First-principles data

At the PBE level, TiNiGe2Si2 (space group F222) shows a formation enthalpy of -0.11 eV per atom.

At the PBE level, Pb2Cs2F3I3 (space group #25) shows a formation enthalpy of -1.75 eV per atom.

According to rev-vdW-DF2, CsGeFI2 (space group #123) has a formation enthalpy of -1.54 eV per atom.

At the LDA level, Zr2Hf2C3N (space group #166) (remark: doubtful: it includes the strain energy of another functional's geometry) shows a formation enthalpy of -1.31 eV per atom.

According to r2SCAN, ε-GaSe (remark: doubtful: it includes the strain energy of another functional's geometry) has a formation enthalpy of -0.69 eV per atom. In experiments on it, the formation enthalpy is -159 kJ/mol (298 K).

According to LDA, LiAlO2 (space group R-3m) has a formation enthalpy of -2.89 eV per atom. Measurements on LiAlO2 (phase not stated) find a formation enthalpy of -1190 kJ/mol (298 K).

At the PBEsol+D3(BJ) level, NaSb (space group #194) (started as wurtzite) (remark: doubtful: it includes the strain energy of another functional's geometry) shows a formation enthalpy of 0.46 eV per atom. Experimentally, NaSb (P21/c) has a formation enthalpy of -64 kJ/mol (298 K, thermochemical tables).

At the PBEsol level, Ge2BiSb3Te8 (space group Pm) shows a formation enthalpy of -0.02 eV per atom.

According to PET-OMat-S (machine-learned potential), MoCo6Si6 (space group #191) has a formation enthalpy of -0.46 eV per atom.

At the r2SCAN level, InGaSbAs (space group R3m) shows a formation enthalpy of -0.22 eV per atom.

According to MACE-MPA-0 (machine-learned potential), Pt2Ti2GeSi (space group #31) has a formation enthalpy of -0.92 eV per atom.

At the PET-OMAD-S (machine-learned potential) level, BiSbTe3 (space group #12) (remark: doubtful: it includes the strain energy of another functional's geometry) shows a formation enthalpy of -0.12 eV per atom.

At the PBE level, BiNaTe2 (space group #141) (remark: doubtful: it includes the strain energy of another functional's geometry) shows a formation enthalpy of -0.49 eV per atom.

According to LDA, Ta5C6 (space group #193) (remark: doubtful: it includes the strain energy of another functional's geometry) has a formation enthalpy of -0.23 eV per atom.

According to rSCAN, Sn2GeSi (space group R3m) has a formation enthalpy of 0.20 eV per atom.

According to PBE, CrAgS2 (space group #166) (remark: doubtful: it includes the strain energy of another functional's geometry) has a formation enthalpy of -0.55 eV per atom.